## trigonal Sn5Ge4Si3 (space group P3m1, No. 156)
PET-MAD-S 1.6 (machine-learned potential) results
remark: without LO-TO splitting
highest zone-center phonon frequency: 372 cm⁻¹

## monoclinic SrSn2TeS2 (space group C2, No. 5)
DFT (PBEsol) results
volume: 27.5 Å³ per atom

## B4PAsSb2 (space group R3m)
PET-OMAD-S+D3(BJ) (machine-learned potential) results
lowest optical phonon at the zone centre (negative if imaginary): 74.86 cm⁻¹

## orthorhombic TlInZnSiTe4 (space group I222, No. 23), +0.5% uniaxial strain along [100]
DFT (LDA) results
volume: 27.3 Å³ per atom

## orthorhombic TlNbO4 (space group Pnc2, No. 30), on the lattice of InNbO4
DD-RSH-CAM results
calculated band gap: 4.55 eV

## trigonal Ga2Al4P3As3 (space group P3m1, No. 156)
DFT (LDA) results
volume: 21.1 Å³ per atom

## trigonal Cu2Al3 (space group P-3m1, No. 164)
DFT (r2SCAN) results
density: 4.760 g/cm³
mean distance to the nearest neighbour: 2.456 Å
lattice constant a: 4.098 Å
lattice constant c: 4.990 Å
mean distance from the Cu site to its 11 nearest neighbours: 2.608 Å
experiment: a = 4.106, c = 5.094 Å (powder)

## tetragonal Al3N2P (space group I-4m2, No. 119)
HISS results
remark: without LO-TO splitting
highest zone-center phonon frequency: 709 cm⁻¹